DFT results

When fcc Ag (+3% biaxial strain in the (111) plane, other dimensions held) is calculated with optB88-vdW, the product of resistivity and electron mean free path in the ab plane is 9.041 10⁻¹⁶ Ω m², the ρλ figure of merit for c-axis transport is 8.854 10⁻¹⁶ Ω m², the E_strain is 19.90 meV atom⁻¹ and the half-trace of the in-plane stress tensor (compression negative) is 5.754 GPa. We ran PET-MAD-S 1.6 (machine-learned potential) on CNbSnTi [P6₃mc, No. 186] and found that its lowest q = 0 optical phonon frequency ν_opt (minus sign if imaginary) is 64.36 cm⁻¹. We ran TM on HfO₈P₂Sr [P3̄m1, No. 164] and found that its formation energy is -2.90 eV/atom. When AlCY₂Zn [P4/mmm, No. 123] is calculated with DFT-HSE06, the formation energy is -0.39 eV/atom. When Ba2Sr2AsSe2I [P2/m] is calculated with DFT-HSE06, the formation energy is -1.90 eV/atom. When CsCl-type CdO is calculated with DFT-PBEsol, the formation energy is -0.71 eV/atom. Experimentally, CdO (fcc, Fm-3m) has a formation enthalpy of -258.2 kJ/mol (298 K). When Mo₂S₂Se₄Sn [P3m1, No. 156] is calculated with DFT (LDA), the computed band-gap energy is 0.00 eV. When YSc2GaO [P4/mmm] is calculated with SevenNet-l3i5 (machine-learned potential), the G_Hill is 41.65 GPa, the Young's modulus E in the Hill approximation is 112.0 GPa, the C11 is 175.6 GPa, the C12 is 110.6 GPa, the C13 is 85.16 GPa and the C33 is 172.1 GPa. When orthorhombic tridymite (O₂Si) [C222₁, No. 20] (at 4.5 GPa) is calculated with DFT-r2SCAN, the computed smallest direct gap is 6.609 eV. In the lab, O2Si (P42/mnm) at ambient pressure shows an optical gap of 8.75 eV (single crystal, 290 K, optical absorption threshold). We ran r2SCAN+D3(BJ) on AgAlCa₂S₄ [I4̄2m, No. 121] and found that its hole eff. mass (directional harmonic avg.) is 1.819 m_e and its highest zone-center phonon frequency of the computed cell is 423.0 cm⁻¹. When Ru₂W [P6₃/mmc, No. 194] is calculated with DFT-PBEsol, the ρph(300 K) in the ab plane is 15.12 μΩ cm, the c-axis resistivity due to electron-phonon scattering at 300 K is 19.46 μΩ cm, the e-ph coupling constant is 0.661 and the 300 K electron mean free path is 4.477 nm. When Ga₂MgSr [Fm3̄m, No. 225] is calculated with DFT (LDA) (remark: without LO-TO splitting), the ω_max(Γ) is 177 cm⁻¹. When LuN₄Zr₃ [Pm3̄m, No. 221] is calculated with DFT-PBEsol, the electronic density of states near the Fermi level (within about 0.2 eV) is 0.272 states/eV per atom, the G_Hill is 164.6 GPa, the Young's modulus E in the Hill approximation is 405.3 GPa, the C11 is 529.9 GPa, the C12 is 111.7 GPa and the C44 is 140.2 GPa. When Ag₃PSe₄ [P4̄3m, No. 215] is calculated with DFT-HSE06 (remark: doubtful), the computed band-gap energy is 0.24 eV. We ran DFT-r2SCAN on Al₂KRbSe₄ [Pm, No. 6] and found that its density is 3.005 g/cc, its mean nearest-neighbour distance is 2.643 Å, its a-axis length is 6.978 Å, its lattice constant b is 6.077 Å, its lattice parameter c is 7.247 Å and its lattice parameter β (conventional cell) is 117.3 °. When SrCaNI [P-3m1] (-1.5% biaxial strain in the (0001) plane) is calculated with DFT-r2SCAN, the total (electronic + ionic) dielectric constant is 13.5. When SrTiSi2O7 [Cmcm] (-0.75% uniaxial strain along [001]) is calculated with evGW0@r2SCAN, the computed band-gap energy is 7.60 eV. We ran DFT-PBEsol on Cd₃Mg₃Se₂Te₄ [P3m1, No. 156] (+0.5% biaxial strain in the (0001) plane) and found that its atomic volume is 31.5 Å³/atom. When Al₃IrPt₂ [Cmmm, No. 65] is calculated with PET-OMat-S (machine-learned potential), the formation energy is -0.92 eV/atom. We ran PET-MAD-S 1.6 (machine-learned potential) on CuMo₅NbPt [Pmm2, No. 25] and found that its incompressibility is 202 GPa. We ran DFT-HSE06 on AuC₄CuRb₂ [Pmmm, No. 47] (at 1 GPa) and found that its lowest q = 0 optical phonon frequency ν_opt (minus sign if imaginary) is 26.63 cm⁻¹. We ran LDA+U on TiGeO4 [I-4m2] (remark: doubtful: it includes the strain energy of another functional's geometry) and found that its mixing enthalpy with respect to I41/amd TiO₂ and I41/amd GeO₂ is 20.95 meV atom⁻¹. When CuAu-type IrNb (-0.5% uniaxial strain along [100]) is calculated with DFT-HSE06, the electronic density of states near the Fermi level (within about 0.2 eV) is 0.665 states/eV per atom and the average Fermi velocity is 7.357 10⁵ m/s. When AuGe₄Ni₄PdRh₂ [I4mm, No. 107] is calculated with MACE-MPA-0 (machine-learned potential), the formation energy is -0.34 eV/atom.